compound & symmetry & system & method & result & measured \\
\hline
Tl2La4Ag4Te9 & C2/m & temperature: 300 & HSE06 & maximum directional lattice thermal conductivity κ_lat at T = 300 K (BTE with HSE06 force constants) 0.43 W/(m·K); mean phonon thermal conductivity κph at 300 K for isotopically pure material (Boltzmann transport, HSE06) 0.30 W/(m·K); four-phonon scattering fraction for heat-carrying phonons at 300 K (BTE, HSE06) 28.8 %; MFP below which phonons contribute 50% of κ_lat at 300 K (HSE06, BTE) 1.5 nm; κ_lat (a axis, 300 K, HSE06 BTE) 0.21 W/(m·K); HSE06-BTE κl ∥ b at 300 K 0.43 W/(m·K) & - \\
LaB3O6 & Pca21 & - & r2SCAN & shear modulus G 111 GPa; E 270 GPa & - \\
K2RuSnH6 & Fm-3m & - & r2SCAN & incompressibility 49 GPa & - \\
CuSi2BAs4 & I-4 & - & r2SCAN & incompressibility 95 GPa & - \\
Mg2Zn2Si3As6S & P1 & - & r2SCANh & magnetic moment per atom 0.0 μ_B/atom & - \\
thiospinel CoRh2S4 & Fd-3m & double counting: following, bands: r2scan, kelvin: 600, wavelength: 633 & r2SCAN+DMFT at 600 K with no U on the anions, paramagnetic, at long wavelengths & long-wavelength index of refraction from dynamical mean-field theory 4.24 & - \\
BeAl2Se4 & Pnma & - & DD-r2SCANH with spin-orbit coupling & calculated energy gap 2.9 eV & - \\
garnet-type Ca3In2Si3O12 & - & - & r2SCAN & mean atomic volume 12 Å³ per atom & volume = 11.74 Å³/atom (diffraction) \\